r2SCAN run on intermetallic ZnAgCu (I4mm) finished: density of states within about 0.2 eV of the Fermi level = 0.269 states/eV per atom, mean Fermi velocity = 11.56 10⁵ m/s, Drude plasma energy (mean over directions) = 8.906 eV, Drude plasma energy (in the basal plane) = 9.110 eV, Drude plasma energy (along c) = 8.483 eV, resistivity times mean free path, ρλ (mean over directions) = 8.240 10⁻¹⁶ Ω m²
rSCAN run on FeGaSn (F-43m) (remark: not the ground state; doubtful) finished: density of states within about 0.2 eV of the Fermi level = 0.945 states/eV per atom, mean Fermi velocity = 3.991 10⁵ m/s
PBEsol run on intermetallic TaNb₃Mo₃Al (R3) finished: density of states within about 0.2 eV of the Fermi level = 0.622 states/eV per atom, shear modulus (Hill average) = 92.49 GPa, Young's modulus (Hill average) = 242.2 GPa, elastic constant C11 = 329.4 GPa, elastic constant C12 = 144.7 GPa, elastic constant C13 = 161.2 GPa
r2SCAN run on Pt (R3̄m) finished: density of states within about 0.2 eV of the Fermi level = 1.712 states/eV per atom, mean Fermi velocity = 3.779 10⁵ m/s
r2SCAN+rVV10 run on intermetallic La₄CuIn₃ (Pmm2) finished: density of states within about 0.2 eV of the Fermi level = 0.831 states/eV per atom
LDA run on Hf₃TiC₂N₂ (P6̄m2) finished: density of states within about 0.2 eV of the Fermi level = 0.308 states/eV per atom
r2SCAN run on Al₄AsS₃ (I4/mmm), +3.6% uniaxial strain along [001], other dimensions held finished: density of states within about 0.2 eV of the Fermi level = 0.312 states/eV per atom, energy relative to the unstrained cell = 8.525 meV/atom, uniaxial stress, positive in tension = 4.003 GPa
PBEsol run on Sc₂Al₃Ge (scandium aluminum germanide) (R3̄m) finished: density of states within about 0.2 eV of the Fermi level = 0.365 states/eV per atom, shear modulus (Hill average) = 71.66 GPa, Young's modulus (Hill average) = 171.3 GPa, elastic constant C11 = 186.2 GPa, elastic constant C12 = 47.42 GPa, elastic constant C13 = 48.13 GPa
TASK run on Ti₂ZnGe₃ (titanium zinc germanide) (Amm2), -2% biaxial strain in the (100) plane finished: density of states within about 0.2 eV of the Fermi level = 0.437 states/eV per atom
r2SCAN run on D022-Mn₃Ga (I4/mmm), -2% uniaxial strain along [001] finished: density of states within about 0.2 eV of the Fermi level = 0.524 states/eV per atom, mean Fermi velocity = 3.251 10⁵ m/s, spin polarisation near the Fermi level = -67.28 %, largest spin moment on one atom = 3.741 μB, energy relative to the unstrained cell = 1.983 meV/atom, uniaxial stress, positive in tension = -2.364 GPa; vs expt.: unstrained Mn3Ga (I4/mmm): ordered moment 3 μB (powder, for Mn, neutron diffraction)
HSE06 run on B2 CoFe (Pm-3m), -3% biaxial strain in the (111) plane finished: density of states within about 0.2 eV of the Fermi level = 0.138 states/eV per atom, spin polarisation near the Fermi level = 59.53 %, largest spin moment on one atom = 3.307 μB, energy relative to the unstrained cell = 28.16 meV/atom, mean in-plane stress, positive in tension = -13.47 GPa; vs expt.: unstrained CoFe (Pm-3m): ordered moment 2.9 μB (for Fe, ordered alloy, neutron diffraction and magnetometer)
r2SCAN+SOC run on intermetallic W₅Nb₃ (P4̄m2) (remark: doubtful) finished: density of states within about 0.2 eV of the Fermi level = 0.797 states/eV per atom